Computed values

Task: estimate the HSE06 result for orthorhombic LuGaO₃.
Answer: theoretical electronic band gap 5.71 eV

Q: What does HSE06 give for the (11-20) facet of RaGaAs (No. 156) (8.7 Å film)?
A: The theoretical electronic band gap is 0.57 eV.

Task: estimate the LDA result for the (101) surface of Rb2ZrCl4Br2 (I4/m) (6.0 Å film).
Answer: theoretical electronic band gap 3.18 eV
Experiment gives bulk Rb2ZrCl4Br2 (alloy, Fm-3m) an optical gap of 3.78 eV (optical band gap).

Task: estimate the PBEsol+DMFT result for the (100) facet of YRhPO (No. 129) (3.9 Å film).
Answer: theoretical electronic band gap 0.00 eV

Task: estimate the HSE12s result for the (10-11) surface of CoPd (R-3m) (9.1 Å film).
Answer: theoretical electronic band gap 0.00 eV
In the lab, bulk Pd0.5Co0.5 (alloy) shows a band gap of 0 eV (metallic, no gap).

Task: estimate the PBEsol result for the (11-20) facet of Al₅P₂Sb₃ (No. 160) (4.2 Å film).
Answer: theoretical electronic band gap 1.69 eV

Task: estimate the HSEsol result for the (100) facet of Ag₂CuSnSe₄ (No. 82) (11.7 Å film).
Answer: theoretical electronic band gap 0.17 eV

Task: estimate the r²SCAN result for Ca₂LaInSe₃S (No. 6) (remark: doubtful: the gap is so narrow that the bands may be crossed or inverted).
Answer: theoretical electronic band gap 0.09 eV